Formula	Symmetry	Case	Method	Remark	Result	expt.
Au2K2SSe3	Amm2	-	WC	doubtful: it includes the strain energy of another functional's geometry	ΔHf -0.6 eV atom⁻¹	-
SrAl3Si	I4mm	-	DFT (r2SCAN)	doubtful	DOS within ~0.2 eV of EF 0.304 states/eV per atom	-
Ag2CuZn	P4mm	on the lattice of Ir2CuZn	DFT-PBEsol	-	average distance from each atom to its closest neighbor 2.549 Å; ⟨d⟩ from the Ag site to its 12 NNs 2.721 Å	-
LaAlS2 (lanthanum aluminum sulfide)	P2_1/m	-	mTASK	-	conduction-band effective mass 0.54 m_e	-
FeSbO4	Cmmm	-	HISS	-	average volume per atom 11 A^3/atom	-
Ag4Pd4Ge (silver palladium germanide)	I4/mmm	-	DFT-PBEsol	-	bulk modulus K 153 GPa	-
Zr-Pt compound ZrPt	Pmma	-	DFT (r2SCAN)	-	calculated band gap Eg 0.0 eV	ZrPt (Cmcm): band gap = 0 eV (a metal, no gap)
GeNiO3	R3c	-	HLE16	not the ground state	highest spin magnetic moment among all atomic sites 1.482 μ_B	-
wurtzite boron phosphide	-	+1% biaxial strain in the (10-10) plane	DFT (r2SCAN)	-	calculated band gap Eg 1.2 eV	unstrained BP (F-43m): band gap = 2.0 eV (300 K)
Ru-Pt compound RuPt2	Immm	-	PET-OMat-S (machine-learned potential)	without LO-TO splitting	maximum zone-center phonon frequency (no LO-TO splitting) 160 cm⁻¹	-
CuAu-ordered copper indium sulfide	P-4m2	+3% biaxial strain in the (110) plane, other dimensions held	revTPSS	-	total energy per atom referenced to zero strain 13.79 meV per atom; mean biaxial stress (tension positive) 3.795 GPa	-
MgZn3Se4 (magnesium zinc selenide)	P-43m	-	hybrid DFT (HSE06)	-	ΔHf -1.0 eV atom⁻¹	-
ilmenite NiTiO3	R-3	-0.5% uniaxial strain along [0001]	rigid-ion Morse (force field)	not the ground state	average volume per atom 10 A^3/atom	unstrained NiTiO3 (R-3): volume = 10.08 Å³/atom (diffraction)
Sc-Mn-Ni compound ScMnNi2	P4/mmm	-	DFT (r2SCAN)	-	net spin moment 1.1 Bohr magnetons per atom	-
Sr-Au compound SrAu5	P6/mmm	-	DFT (r2SCAN)	-	min. optical phonon freq. at Γ (imag. as negative) 42.31 cm⁻¹; ρph(300 K) in the ab plane 23.63 μΩ cm; ρph(300 K) along c 8.256 μΩ cm; electron-phonon interaction constant lambda 0.490; electron mean free path at 300 K 9.023 nm	-
LiK2BiCl6 (lithium potassium bismuth chloride)	R3	-	hybrid DFT (HSE06)	-	calculated band gap Eg 4.8 eV	-
HfPtS5SeSn	P1	-	rVV10	-	average volume per atom 23 A^3/atom	-
HfZrO4	Pmmn	-	DFT-PBEsol	-	average volume per atom 11 A^3/atom	-
MgMn3Se3Te	P3m1	-	DFT-PBEsol	not the ground state	ΔHf -0.3 eV atom⁻¹	-
Mg2ZnC3N6	C2/m	at 16 GPa	DFT (r2SCAN)	-	lattice parameter along the a axis 5.310 Å; unit-cell parameter b 9.287 Å; lattice parameter c 4.655 Å; density 3.473 g/cm³; average distance from each atom to its closest neighbor 1.429 Å; minimum first-shell coordination distance d_min of N 1.212 Å	-
AsCa4P2Rb	P4/mmm	-	DFT-PBEsol	-	ΔHf -0.9 eV atom⁻¹	-
AgAuGa2Se4 (silver gold gallium selenide)	I-4	-	r2SCAN+rVV10	-	average volume per atom 24 A^3/atom	-
CaAgSeI	R-3m	-	SevenNet-0+D3(BJ) (machine-learned potential)	-	min. optical phonon freq. at Γ (imag. as negative) 29.29 cm⁻¹	-
As2Ga6P3Sb	P3m1	-	GFN1-xTB (tight binding)	without LO-TO splitting	maximum zone-center phonon frequency (no LO-TO splitting) 340 cm⁻¹	-